Task: estimate the HSE06 result for VO2(B) in C2/m (+1% biaxial strain in the (100) plane).
Answer: net magnetic moment 0.33 μB/atom

Task: estimate the SevenNet-l3i5 (machine-learned potential) result for L12 Pt3Ti in #221.
Answer: volume 15.4 Å³/atom
In the lab, it shows a volume of 14.80 Å³/atom (diffraction).

Q: What does r2SCAN give for orthorhombic InScYN3 in #44?
A: The volume is 13.0 Å³/atom.

Q: What does LDA give for cubic ordered Hf0.75Zr0.25O2 in #215?
A: The mean electron effective mass is 0.91 m_e.

Q: What does LDA give for ilmenite-type potassium metaantimonate?
A: The elastic constant C33 is 100.4 GPa, the elastic constant C44 is 26.94 GPa, the Poisson's ratio (Hill average) is 0.301, the longitudinal speed of sound in a polycrystal is 5.273 km/s, the transverse speed of sound in a polycrystal is 2.813 km/s and the elastic Debye temperature is 378.7 K.

Q: What does PBEsol give for cubic MoHfSi in #216 (cell parameters taken from HfCoSi)?
A: The mean Fermi velocity is 2.738 10⁵ m/s.

Q: What does PET-OMat-S (machine-learned potential) give for hexagonal Mo2WN3 in #187 (remark: without LO-TO splitting)?
A: The highest zone-center phonon frequency is 575 cm-1.

Q: What does PBE give for rhombohedral PbBaS2 in #166 (under uniaxial strain of -3% in the [11-20] direction, other dimensions fixed)?
A: The computed band gap is 1.75 eV.

Q: What does MS2 give for SiO2 in P6222 (at 4 GPa) (remark: doubtful)?
A: The hole mass (harmonic mean over directions) is 2.996 m_e.

Task: estimate the CHGNet 0.3.0 (machine-learned potential) result for tetragonal Mn2Sr2O5 in #123 (initial space group P4/mmm) (remark: not the ground state).
Answer: energy relative to the Pbam structure 50.26 meV/atom

Q: What does r²SCAN+rVV10 give for rhombohedral niobium ditelluride in #160?
A: The density of states within about 0.2 eV of the Fermi level is 0.915 states/eV per atom and the mean Fermi velocity is 2.612 10⁵ m/s.

Task: estimate the PBE result for In3GaN4 in Pm (-0.75% biaxial strain in the (001) plane).
Answer: volume 14.8 Å³/atom